At the r2SCAN meta-GGA level, Y3GaC in Pm-3m shows a net magnetization of 0.00 Bohr magnetons per atom.
At the anisotropic Eliashberg theory in r2SCAN level, ordered Hf0.75Zr0.25N in Pm-3m, cubic shows a r2SCAN superconducting critical temperature from the anisotropic Eliashberg equations of 13.6 K.
At the r2SCAN+rVV10 level, As3 In5 Se3 in Cm, monoclinic shows a bulk modulus B0 of 40 GPa.
When SnS2 (P-3m1) is measured, the thermal conductivity is 3.45 W/(m K) (nanostructure, 16 nm, in the basal plane, 295 K, microfabricated thermoelectric measurement platform). According to Boltzmann equation in the hybrid HSE06+D3, berndtite (SnS2) in P-3m1, trigonal (temperature: 300) has an average lattice thermal conductivity at 300 K from the Boltzmann transport equation (HSE06) of 12.06 W/(m·K), a lowest principal lattice thermal conductivity (LTC) at 300 K from an HSE06 phonon BTE calculation of 3.243 W/(m·K), a max/min LTC anisotropy at 300 K (DFT-HSE06 + BTE) of 5.08, an average phonon linewidth as a percentage of frequency at 300 K from a BTE calculation at the HSE06 level of 1.86 % and a relative weight of the Wigner coherence term in κ_lat at 300 K (BTE with the HSE06 hybrid functional) of 0.85 %.